Crystal; Symmetry; measured; Theory; V/N [Å3/atom]
C54 titanium disilicide; -; volume = 14.14 Å³/atom (diffraction); PBE; 14.2
Ga8P5N3; I-4m2; -; PBE; 17.2
rhombohedral Al2Ru4TaTi; R-3m; -; PBEsol; 14.0
monoclinic Al5Ni; P2/m; -; r2SCAN; 14.5
monoclinic GeC2Si7; Cm; -; PET-OMAD-S (machine-learned potential); 15.7
orthorhombic Hf2SrBaO6; Cmmm; -; r2SCAN; 14.2
ZrNbMo4S12; Cm; -; GFN1-xTB (tight binding); 17.8
CdCl2; R-3m; volume = 24.94 Å³/atom (diffraction); PET-OMat-S+D3(BJ) (machine-learned potential); 25.2